DFT results

When Ga20 O48 Sc11 W1 in P1, #1 is calculated with r2SCAN meta-GGA, the cell volume per atom is 10.7 Å^3/atom. We ran r2SCAN+rVV10 on PtHf6Mo11O48 in Cm and found that its cell volume per atom is 14.9 Å^3/atom. When Cd1 Mg4 Te5 in I-4, #82 is calculated with r2SCAN+rVV10, the cell volume per atom is 33.6 Å^3/atom. When EuPd2Al in Pnma is calculated with r2SCAN meta-GGA, the cell volume per atom is 19.4 Å^3/atom. When Ti3Ir3Al2 in R3m is calculated with r2SCAN meta-GGA, the cell volume per atom is 14.6 Å^3/atom. We ran r2SCAN meta-GGA on B32 C16 La16 Pd31 Sn1 in I-42m, #121 and found that its cell volume per atom is 13.5 Å^3/atom. When Ag1 Al3 As2 Te2 in P-4m2, #115 is calculated with r2SCAN+rVV10, the cell volume per atom is 26.3 Å^3/atom. When TiAu2 in I4/mmm is calculated with r2SCAN meta-GGA, the cell volume per atom is 16.9 Å^3/atom. In experiments on it, the volume is 16.74 Å³/atom (diffraction). When Mo1 O3 in Pbcn, #60 is calculated with HSE06 hybrid DFT, the cell volume per atom is 14.1 Å^3/atom. Measurements on Mo1 O3 (Pnma) find a volume of 12.68 Å³/atom (293 K, diffraction). When F1 La5 N4 in Immm, #71 is calculated with r2SCAN meta-GGA, the cell volume per atom is 18.4 Å^3/atom. When Ir1 Zn4 in I4/m, #87 is calculated with DFT (PBEsol), the cell volume per atom is 13.6 Å^3/atom. We ran r2SCAN meta-GGA on Ba2 Mn1 O4 in Pnma, #62 and found that its cell volume per atom is 16.6 Å^3/atom. We ran r2SCAN meta-GGA on Ge1 O4 Ti1 in I4$_1$md, #109 and found that its cell volume per atom is 9.9 Å^3/atom. We ran r2SCAN meta-GGA on Co1 Si2 Y1 in Cmcm, #63 and found that its cell volume per atom is 16.1 Å^3/atom. We ran r2SCAN meta-GGA on CaZn2Ga in Pnma and found that its cell volume per atom is 18.8 Å^3/atom. We ran DFT (PBEsol) on Mg5 N8 Ta3 in R-3m, #166 and found that its cell volume per atom is 10.3 Å^3/atom. We ran r2SCAN meta-GGA on Er1 Pd1 Sb1 in F-43m, #216 and found that its cell volume per atom is 23.1 Å^3/atom. When UTiC2 in R-3m (no spin) is calculated with r2SCAN meta-GGA, the cell volume per atom is 12.4 Å^3/atom. We ran r2SCAN+U on RbCuF4 in I4/mcm and found that its cell volume per atom is 17.1 Å^3/atom. When α-SrSiO3 in C2/c is calculated with HSEsol, the cell volume per atom is 14.6 Å^3/atom. Experimentally, SrSiO3 (C2/c) has a volume of 14.87 Å³/atom (293 K, diffraction). When Ca3 Mo2 O7 in Cmc2$_1$, #36 is calculated with r2SCAN meta-GGA, the cell volume per atom is 12.6 Å^3/atom. When half-Heusler LuPtSb is calculated with r2SCAN+rVV10, the cell volume per atom is 22.5 Å^3/atom. When Fe2Zn in P-3m1 is calculated with r2SCAN meta-GGA, the cell volume per atom is 12.1 Å^3/atom. We ran r2SCAN meta-GGA on MnP-type RhAs and found that its cell volume per atom is 15.6 Å^3/atom. As measured, it has a volume of 15.09 Å³/atom (diffraction). We ran HSE06+D3 on Te3SeO8 in P-1 and found that its cell volume per atom is 14.4 Å^3/atom. In the lab, it shows a volume of 14.64 Å³/atom (diffraction). When Sc4In3Al in Im-3m is calculated with r2SCAN meta-GGA, the cell volume per atom is 21.6 Å^3/atom. We ran r2SCAN+U on Fe4 Ga1 O12 Y3 in I-42d, #122 and found that its cell volume per atom is 11.8 Å^3/atom. When Fe2 Ir1 Si1 in F-43m, #216 is calculated with r2SCAN meta-GGA, the cell volume per atom is 12.2 Å^3/atom. When Al1 Cu2 Ni3 in P-3m1, #164 is calculated with r2SCAN meta-GGA, the cell volume per atom is 11.1 Å^3/atom. When Cd3ZnSe4 in I-42m is calculated with r2SCAN+rVV10, the cell volume per atom is 26.8 Å^3/atom. We ran r2SCAN+rVV10 on Sb1 Te2 Y3 in I4/mmm, #139 and found that its cell volume per atom is 29.2 Å^3/atom. When I1 Os1 Th2 in R-3m, #166 is calculated with r2SCAN+rVV10, the cell volume per atom is 31.1 Å^3/atom.